Calculated properties

NiAs-type CuSn (P63/mmc)
functional: DFT-r2SCAN
bulk elastic modulus: 90 GPa

Pd6HfTh (P63/mmc)
functional: DFT-r2SCAN
theoretical electronic band gap: 0.00 eV

MoTeO6 (R-3), (20-25)-oriented surface
functional: DFT-r2SCAN
surface energy per unit area: 0.80 J/m²

Ca5Ge2Te2 (Cmce)
functional: DFT-r2SCAN
D_calc: 3.94 g/cm3
formation energy ΔE_cp relative to the most competing phases: -24 meV atom⁻¹
atomization energy per atom: 3.81 eV/atom

half-Heusler PdScSb
functional: DFT-HSE06
theoretical direct band gap: 1.42 eV
theoretical band gap with SOC: 0.39 eV
experiment: band gap = 0.23 eV

Nb2TiS6 (P63/mcm), (0001)-oriented surface, slab: large
functional: BEEF-vdW, on RPBE's structures
H adsorption energy (BEEF-vdW): 0.12 eV

MoW3Al2Tl2O16 (P3m1)
functional: DFT-HSE06
theoretical electronic band gap: 5.18 eV

YBiOS2 (P4/nmm)
functional: the study of doping limits (r²SCAN+rVV10, against HSE06's band edges)
E_pin(p-type) − E_VBM: 0.00 eV
depth of the n-type pinning level below the bottom of the conduction band: -0.26 eV

TiLi2S3 (C2/m)
functional: DD-RSH-CAM
theoretical DD-RSH-CAM minimum direct gap minus fundamental gap: 0.12 eV

Al2LiNaO4 (P2/m)
functional: DD-RSH-CAM
theoretical DD-RSH-CAM minimum direct gap minus fundamental gap: 0.00 eV

Sc6Ta3C6S2Br (P-3m1)
functional: DFT-r2SCAN
D_calc: 6.87 g/cm3
formation energy ΔE_cp relative to the most competing phases: 17 meV atom⁻¹
density of states at the Fermi level: 0.24 per eV per atom

Cd2Pd5Th (P4/mmm), (114)-oriented surface
functional: RPBE
work function: 4.05 eV

Sc2SrO4 (Pnma)
functional: DFT-HSE06
net spin moment: 0.00 μB/atom

Ga8BiAs7 (F-43m)
functional: r²SCAN+rVV10
net spin moment: 0.00 μB/atom

Pt8K2P (Amm2), (140)-oriented surface
functional: DFT-PBEsol
work function: 4.30 eV

In5CuS8 thiospinel
functional: DFT-HSE06
theoretical electronic band gap: 1.08 eV
experiment: In5CuS8 (alloy, Fd-3m): band gap = 1.3 eV (optical absorption)